Formula & Symmetry & Functional & Remark & Result & observed \\
\hline
BaDy$_{2}$CoO$_{5}$ & Immm, #71 & DFT (PBE) & 4f moments left out & net magnetization 0.00 μB/atom & - \\
Mg$_{6}$MnVS$_{8}$ & Fm$\bar{3}$m, #225 & DFT (PBE) & - & calculated band gap 0.89 eV & - \\
Sr$_{2}$HfZrO$_{6}$ & C2/m, #12 & DFT (r2SCAN) & - & cell volume per atom 13.8 Å³/atom & - \\
BiTeCl & P63mc & hybrid DFT (HSE06) & - & calculated band gap 1.81 eV & band gap 0.7 eV (polar hexagonal layered, optical spectroscopy) \\